Ag₁₄InSn [No. 123], neutral O interstitial, 32-atom supercell, elemental reference states by GGA-PBEsol => ΔEf -0.01 eV
Ca₂HfZrSb₄ [No. 10], neutral Hf on the Ca site (site 1 of 2), supercell size: 32 atoms by HISS => density of electronic states g(E) within roughly 0.4 eV on either side of the Fermi level 0.217 states/eV per atom
In₄GaAl₂As₇ [No. 1], neutral As monovacancy (site 3 of 7), 28-atom supercell, elemental reference states by SevenNet-l3i5 (machine-learned potential) => ΔEf 2.97 eV
24R-SiC, Ga substituting for Si (site 3 of 8), with 12.5% gallium by rev-vdW-DF2 (remark: doubtful) => net spin magnetization integrated over the cell 0.152 μ_B, largest on-site spin moment 0.061 μ_B
Zr₂AgSe₄ [No. 141], Au substituting for Ag, 1 in every 4 substituted by GGA-PBEsol => substitution energy E_sub 0.41 eV
PtV₂S₆, W substituting for vanadium in a sheet, 1 in every 6 substituted by r²SCAN => lattice parameter along the a axis 3.115 angstrom, b lattice parameter 17.82 angstrom, thickness t measured between outermost atomic centres 3.530 angstrom, average distance from the dopant site to its 7 nearest neighbors 2.436 angstrom, relative change in area per atom 0.814 %
L12 Ni₃Ge [No. 221], Nb substituting for Ni, 1 in every 24 substituted by HSE => substitution energy E_sub 0.67 eV
Nb8Ge [Fmmm] by r²SCAN => density of electronic states g(E) within roughly 0.4 eV on either side of the Fermi level 0.945 states/eV per atom
Sc₆In₂N [No. 225], (111) surface plane, d_slab = 10.3 Å by GGA-PBEsol => workfunction 3.89 eV
Y₂I₃ [No. 12], Zr substituting for Y (9-fold site), 1 in every 12 substituted by r2SCAN+D3(BJ) => substitution energy E_sub 1.28 eV
Zr6PtPd [Pm-3], neutral Zr-on-Pd antisite, 32-atom cell, from the pure elements by HSE (remark: doubtful: it includes the strain energy of another functional's geometry) => ΔEf 2.50 eV
Nb₃V₃CoRh [No. 146] by r²SCAN => density 8.336 g/cm3, mean nearest-neighbor separation 2.496 angstrom, lattice parameter along the a axis 6.929 angstrom, c-axis length 8.528 angstrom, average distance between Nb and its 14 nearest neighbours 2.859 angstrom, average distance between V and its 14 nearest neighbours 2.845 angstrom
AlGaSi₂O₆ [No. 157] by PBEsol+D3 => CBM effective mass 1.14 m0
Zn₂SiO₄ [No. 122], C substituting for Zn, 1 in every 8 substituted by BEEF-vdW (remark: doubtful: it includes the strain energy of another functional's geometry) => substitution energy E_sub 6.57 eV
PbGe2F6 [C2/m] by r2SCAN+rVV10 => volume per atom 16.4 Å³/atom
Mg3WRh4 [I4/mmm], (100) surface, 4.3 Å film by WC (remark: doubtful) => density of electronic states g(E) within roughly 0.2 eV on either side of the Fermi level 0.504 states/eV per atom
In₂TeS, F substituting for S in a sheet, 1 in every 9 substituted by HSE12 (remark: doubtful) => workfunction 4.60 eV
YTaN₂O [No. 62], (100) surface plane, d_slab = 8.5 Å by HISS+SOC => E_vac − E_CBM 3.21 eV
Ta₅Nb₆Pd [No. 71], neutral Nb monovacancy (next to 1 Pd and 7 Ta), supercell size: 24 atoms by GGA-PBEsol (remark: doubtful: it relaxed to a cell whose proportions differ from the given one's by over 8%) => density of electronic states g(E) within roughly 0.4 eV on either side of the Fermi level 1.087 states/eV per atom
InAl₂BN₄ [No. 111], neutral Al monovacancy, 64-atom supercell, elemental reference states by r2SCAN+D4 => ΔEf 7.34 eV
Ag₂Ga₂SeTe₃ [No. 5] by r²SCAN => average distance between Ga and its 4 nearest neighbours 2.589 angstrom
wolframite InNbO₄ by HSE => lattice parameter along the a axis 4.843 angstrom, b lattice parameter 5.791 angstrom, c-axis length 5.140 angstrom [expt.: a = 4.843, b = 5.771, c = 5.149 Å (powder X-ray diffraction at ambient conditions, on the paper's own axes)]
MgHgSe₂ [No. 33], (100) surface plane, d_slab = 11.1 Å by TM (remark: doubtful: it includes the strain energy of another functional's geometry) => surface energy 0.32 J m⁻²
In5Al2P5Sb2 [R3m], As substituting for P (site 3 of 5), 20% As by r²SCAN => lattice parameter along the a axis 4.241 angstrom, c-axis length 73.02 angstrom, average distance from the dopant site to its 4 nearest neighbors 2.625 angstrom, relative change in mean atomic volume 1.485 %
TaMoRuPt [No. 47] by OFR2 => density of electronic states g(E) within roughly 0.4 eV on either side of the Fermi level 0.756 states/eV per atom
WCrFe [Imma], Nb substituting for W, 1 in 12 by rev-vdW-DF2 (remark: doubtful: it includes the strain energy of another functional's geometry) => substitution energy E_sub -0.21 eV
YIrGa [No. 62], (001) surface plane, d_slab = 3.8 Å by r2SCAN+SOC => workfunction 2.72 eV
FeTa₂O₆ [No. 12], (010) surface plane, d_slab = 7.5 Å by PBEsol+DMFT => largest local d moment surviving at long times in the paramagnet 3.870 μ_B, highest instantaneous on-site magnetic moment of the d electrons 3.889 μ_B
CaSc₄Pd₅ [No. 123] by r²SCAN => lattice parameter along the a axis 3.337 angstrom, c-axis length 16.75 angstrom, density 6.694 g/cm3, mean nearest-neighbor separation 2.835 angstrom, shortest interatomic distance 2.758 angstrom
Cd₃AsCl₂Br [No. 6] by r²SCAN => calculated max. energy gap near EF 1.206 eV, calculated energy of the lowest unoccupied state relative to the highest occupied state 1.206 eV
CaYIr [No. 216], (110) surface plane, d_slab = 16.6 Å by optB86b-vdW => E_vac − E_CBM 3.20 eV
Ti₃Nb₂Ru₅ [No. 10], (110) surface plane, d_slab = 8.4 Å by HSE => workfunction 3.61 eV